crystal, space group, case, expt., theory, remark, result
LaGaN2, Pna21, -, -, r²SCAN, -, "calculated smallest direct band-gap energy E_g,dir 2.56 eV"
Mg5CuO6, "Pmma, #51", temperature: 300, -, Boltzmann equation in the hybrid HSE06, -, mean frequency-normalised phonon linewidth at 300 K from HSE06 Boltzmann transport 1.07 %
Sc7S8, Fm-3m, -, -, r²SCAN, -, E_form -2.19 eV per atom
BiDy3O3, "P-1, #2", temperature: 300, -, r²SCAN, -, "phonon thermal conductivity κ_ph in the direction where it is highest, from the Boltzmann equation with r2SCAN at 300 K 4.65 W/mK; κ_L (avg., isotopically pure, 300 K, r2SCAN-BTE) 3.75 W/mK; proportion of heat-carrying phonon scattering due to four-phonon interactions in an r2SCAN BTE calculation at 300 K 3.7 %; phonon mean free path at 50% cumulative lattice thermal conductivity at 300 K (BTE, r2SCAN) 53.5 nm; BTE-calculated LTC along the a axis at 300 K using r2SCAN 4.62 W/mK; BTE-calculated b-direction phonon thermal conductivity κ_ph at 300 K in r2SCAN 4.39 W/mK"
Rb2CdZn4As4, Cmcm, (100) surface, -, r²SCAN, -, surface energy 0.37 J m-2
half-Heusler NiYSb, -, temperature: 300, "thermal conductivity 2.3 W/(m K) (300 K, lattice part)", r²SCAN, -, "phonon thermal conductivity κ_ph in the direction where it is highest, from the Boltzmann equation with r2SCAN at 300 K 9.09 W/mK; κ_L (avg., isotopically pure, 300 K, r2SCAN-BTE) 9.32 W/mK; proportion of heat-carrying phonon scattering due to four-phonon interactions in an r2SCAN BTE calculation at 300 K 11.6 %; phonon mean free path at 50% cumulative lattice thermal conductivity at 300 K (BTE, r2SCAN) 23.3 nm; BTE-calculated LTC along the a axis at 300 K using r2SCAN 9.09 W/mK; BTE-calculated b-direction phonon thermal conductivity κ_ph at 300 K in r2SCAN 9.09 W/mK"
Be2BPN4, "Pmn21, #31", -, -, HSE06, -, E_form -1.10 eV per atom
bismuth oxyselenide, "I4/mmm, #139", -, -, "an optimally tuned hybrid (PBE-based, with a spin-orbit correction)", -, "calculated E_g,dir − E_g,fund (OT hybrid functional) 0.84 eV"
W2HgSmO8, "P21/c, #14", -, -, HSE06, 4f levels left out, "calculated smallest direct band-gap energy E_g,dir 4.19 eV; bandgap calculated with spin–orbit coupling (SOC) 3.86 eV"
wurtzite BeSe, P63mc, -, "BeSe (zincblende, F-43m): bulk modulus 92 GPa", r²SCAN+rVV10, -, bulk modulus B 81 GPa
Tc9Ni, Amm2, -, -, r²SCAN, -, volume 13.8 Å^3/atom
Ge2Te3, "R-3m, #166", (0001) slab, -, GGA-PBEsol, -, surface energy 0.13 J m-2